Simulation summary

| Formula | Space group | Case | lab value | Method | Remark | Result |
|---|---|---|---|---|---|---|
| NbPt | Amm2 | +1% uniaxial strain along [001] | - | r²SCAN | - | unit-cell parameter a 4.657 angstrom; length of lattice vector b 8.304 angstrom; lattice parameter c 5.168 angstrom; crystal density 14.36 g/cm³; nearest-neighbor distance averaged over all atoms 2.718 angstrom; shortest Nb nearest-neighbour distance 2.686 angstrom |
| trigonal RaMgAsH | P3m1 | - | - | PET-MAD-S 1.6 (machine-learned potential) | - | formation enthalpy -0.9 eV/atom |
| rhombohedral manganese | R3̄m | +2% (0001) biaxial strain | unstrained Mn (I-43m): volume 12.20 Å³/atom (diffraction) | r²SCAN | - | volume 11 Å^3/atom |
| hexagonal Sr₂ZnAgP₂ (strontium zinc silver phosphide) | P6̄m2 | - | - | r²SCAN | - | volume 23 Å^3/atom |
| tetragonal Ti₂NiB₂ (titanium nickel boride) | P4/mbm | in the Ti₂RuB₂ lattice | - | r²SCAN | - | density of electronic states g(E) within roughly 0.2 eV on either side of the Fermi level 0.827 states/eV per atom |
| FeBe3 | P4/mmm | +1.6% uniaxial strain along [110], other dimensions held | - | HSE | not the ground state; doubtful: it relaxed to a cell whose proportions differ from the given one's by over 8% | computed E_g 0.0 eV |
| hexagonal BiSF | P6₃mc | - | - | GGA-PBEsol | - | lowest optical phonon frequency at Γ (imaginary shown as negative) 30.13 cm⁻¹; ⟨ε_∞⟩ 7.470; static refractive index n(0) averaged over directions 2.733; double refraction (n_e − n_o) 0.010 |
| 1T-PdSe2 | P-3m1 | at 1 GPa | - | optPBE-vdW | - | density of electronic states g(E) within roughly 0.2 eV on either side of the Fermi level 0.428 states/eV per atom; mean Fermi speed 5.305 10⁵ m/s |
| orthorhombic silver chromite | Cmcm | - | AgCrO2 (R-3m): volume 11.90 Å³/atom (diffraction) | GGA-PBEsol | - | volume 12 Å^3/atom |
| low quartz (silica) | - | - | highest zone-centre phonon 1157 cm⁻¹ (1.5 K, infrared reflectivity fit) | DFT-LDA | without LO-TO splitting | highest phonon wavenumber at q = 0 (without LO–TO splitting) 1147 cm⁻¹ |
| trigonal Ti₂MoAlC₂ (titanium molybdenum aluminum carbide) | P3m1 | - | - | r²SCAN | - | volume 12 Å^3/atom |
| tetragonal BeCaSnSiP₄ | I4̄ | - | - | HISS | - | computed smallest direct gap 2.179 eV |